r²SCAN run on YScAg4 (Cmmm) finished: unit cell dimension a = 5.145 Å, lattice constant b = 9.056 Å, c lattice constant = 5.128 Å, crystal density = 7.858 g/cc, mean nearest-neighbour distance = 2.948 Å, minimum atomic pair distance r_min = 2.925 Å
r²SCAN run on LiVPO5 (Pnma) finished: unit cell dimension a = 7.331 Å, lattice constant b = 6.299 Å, c lattice constant = 7.207 Å
r²SCAN run on Mg2Zn5O7 (C2/m) finished: unit cell dimension a = 9.970 Å, lattice constant b = 3.007 Å, c lattice constant = 9.012 Å
r2SCAN+D3(BJ) run on Sn2GeSSe5 (P3m1), silicon at the tin position (site 1 of 2), substituted fraction x = 1/8 finished: unit cell dimension a = 3.699 Å, c lattice constant = 18.48 Å, mean dopant–neighbour distance over the 6 closest atoms = 2.505 Å, change in average atomic volume = -1.558 %
r²SCAN run on TiNi3Si8 (R-3m), germanium at the silicon position (site 1 of 4), x_Ge = 12.5% finished: unit cell dimension a = 3.741 Å, c lattice constant = 42.05 Å, mean dopant–neighbour distance over the 10 closest atoms = 2.595 Å, change in average atomic volume = 2.522 %
HSE06 run on YAgSe2 (P-3m1) finished: unit cell dimension a = 4.070 Å, c lattice constant = 6.741 Å, crystal density = 6.092 g/cc, mean nearest-neighbour distance = 2.878 Å, average distance from Se to its 6 nearest neighbors = 2.892 Å; vs expt.: YAgSe2 (orthorhombic, AgErSe2 type, P212121): density = 5.79 g/cm³ (X-ray density)
r²SCAN run on Ta5V2C7 (R-3m), phosphorus at the carbon position (site 4 of 4), x_P = 14.3% finished: unit cell dimension a = 3.138 Å, c lattice constant = 55.31 Å, mean dopant–neighbour distance over the 6 closest atoms = 2.579 Å, change in average atomic volume = 6.650 %
r²SCAN run on Ni6In2C (P4/mmm) finished: unit cell dimension a = 3.811 Å, c lattice constant = 7.385 Å
r²SCAN run on Sr2Cu3O5 (Cmmm), sulfur at the oxygen position (site 2 of 3), substituted fraction x = 1/20 finished: unit cell dimension a = 3.966 Å, lattice constant b = 19.53 Å, c lattice constant = 3.489 Å, mean dopant–neighbour distance over the 3 closest atoms = 2.095 Å, change in average atomic volume = 2.793 %
r²SCAN run on Ti4GaC3 MAX phase, niobium at the titanium position (3-fold site), x_Nb = 12.5% finished: unit cell dimension a = 3.090 Å, c lattice constant = 23.23 Å, mean dopant–neighbour distance over the 3 closest atoms = 2.140 Å, change in average atomic volume = 0.850 %
PBEsol run on cobalt, (0001)-oriented slab, roughly 15 angstroms thick finished: unit cell dimension a = 4.514 Å, mean nearest-neighbour distance = 2.295 Å, out-of-plane distance between the outermost atoms = 13.31 Å
PBEsol run on Ni2AgIn2, (11-20)-oriented slab, roughly 9 angstroms thick finished: unit cell dimension a = 5.241 Å, lattice constant b = 7.413 Å, mean nearest-neighbour distance = 2.555 Å, out-of-plane distance between the outermost atoms = 6.853 Å
r²SCAN run on BaLa2FeS5 (I4/mcm) finished: unit cell dimension a = 8.012 Å, c lattice constant = 13.52 Å
r²SCAN run on ordered Cd0.2Hg0.8Te (I-4) finished: unit cell dimension a = 10.39 Å, c lattice constant = 6.570 Å
r²SCAN run on rock-salt lead telluride, niobium at the lead position, substituted fraction x = 1/16 finished: unit cell dimension a = 6.498 Å, mean dopant–neighbour distance over the 6 closest atoms = 3.046 Å, change in average atomic volume = -1.721 %
r2SCAN+D3(BJ) run on LuSbI6 (C2), selenium at the iodine position (site 3 of 3), substituted fraction x = 1/24 finished: unit cell dimension a = 7.436 Å, lattice constant b = 12.84 Å, c lattice constant = 7.392 Å, mean dopant–neighbour distance over the 2 closest atoms = 2.732 Å, change in average atomic volume = -0.855 %
HSE06 run on H6AlO4Br (C2/c) finished: unit cell dimension a = 9.094 Å, lattice constant b = 13.63 Å, c lattice constant = 5.178 Å
r²SCAN run on alpha-quartz SiO2 (P3221), Li substituting for Si, 4.17% Li finished: unit cell dimension a = 4.932 Å, c lattice constant = 5.416 Å, mean dopant–neighbour distance over the 4 closest atoms = 1.837 Å, change in average atomic volume = 0.593 %
r²SCAN run on GeSi3C3Sn (P3m1) finished: unit cell dimension a = 3.380 Å, c lattice constant = 22.77 Å
r²SCAN run on copper molybdate-III, lithium at the molybdenum position, substituted fraction x = 1/4 (remark: not the ground state) finished: unit cell dimension a = 4.561 Å, lattice constant b = 4.859 Å, c lattice constant = 5.910 Å, mean dopant–neighbour distance over the 6 closest atoms = 2.138 Å, change in average atomic volume = -3.323 %
r²SCAN run on IrCo2NiGa4 (R-3m) finished: unit cell dimension a = 4.133 Å, c lattice constant = 20.26 Å, crystal density = 10.77 g/cc, mean nearest-neighbour distance = 2.475 Å, minimum atomic pair distance r_min = 2.457 Å
r²SCAN run on Ta3Nb2C2N3 (P3m1), hafnium at the tantalum position (site 1 of 3), substituted fraction x = 1/12 finished: unit cell dimension a = 2.993 Å, c lattice constant = 14.34 Å, mean dopant–neighbour distance over the 6 closest atoms = 2.284 Å, change in average atomic volume = 0.562 %
HSE06 run on Rb2HOBr (P21/m) finished: unit cell dimension a = 7.077 Å, lattice constant b = 4.491 Å, c lattice constant = 8.990 Å, crystal density = 3.276 g/cc, mean nearest-neighbour distance = 2.158 Å, lattice parameter β (conventional cell) = 108.1 deg; vs expt.: a = 6.918, b = 4.483, c = 8.85 Å (single crystal, single-crystal X-ray diffraction, on the paper's own axes)
r²SCAN run on Ag5Cu3 (P4/mmm) finished: unit cell dimension a = 2.870 Å, c lattice constant = 14.68 Å
PBEsol run on TaPt5, (110)-oriented slab, film thickness ~14 Å, {311}-oriented with respect to the parent cubic axes finished: unit cell dimension a = 4.864 Å, lattice constant b = 5.589 Å, mean nearest-neighbour distance = 2.690 Å, out-of-plane distance between the outermost atoms = 12.76 Å
HSE06 run on Cs2Li2ZrSe4 (C222), S substituting for Se, 1 in 16 finished: unit cell dimension a = 6.387 Å, lattice constant b = 14.38 Å, c lattice constant = 6.367 Å, mean dopant–neighbour distance over the 3 closest atoms = 2.481 Å, change in average atomic volume = -0.555 %
r²SCAN run on In2TeSe, sheet finished: unit cell dimension a = 4.190 Å, out-of-plane distance between the outermost atoms = 5.427 Å
r²SCAN run on Pt6CuIn (P4/mmm) finished: unit cell dimension a = 3.953 Å, c lattice constant = 7.865 Å
r²SCAN run on Sc3GaAl2N6 (Cm), oxygen at the nitrogen position (next to 3 Al and 1 Sc), x_O = 16.7% finished: unit cell dimension a = 10.98 Å, lattice constant b = 3.391 Å, c lattice constant = 7.657 Å, mean dopant–neighbour distance over the 4 closest atoms = 2.012 Å, change in average atomic volume = -2.682 %
r²SCAN run on W2Pt3Pd (Pmm2) finished: unit cell dimension a = 2.771 Å, lattice constant b = 3.948 Å, c lattice constant = 8.272 Å
r²SCAN run on Tl3CO3F (P63/m), Si substituting for C, 1 in 4 finished: unit cell dimension a = 7.598 Å, c lattice constant = 6.019 Å, mean dopant–neighbour distance over the 3 closest atoms = 1.571 Å, change in average atomic volume = 2.337 %
r²SCAN run on titanium monosulfide (P63/mmc) finished: unit cell dimension a = 3.267 Å, c lattice constant = 6.416 Å, crystal density = 4.476 g/cc, mean nearest-neighbour distance = 2.476 Å, minimum atomic pair distance r_min = 2.476 Å; vs expt.: a = 3.31 Å (NiAs type), density = 4.46 g/cm³ (hexagonal, theoretical density)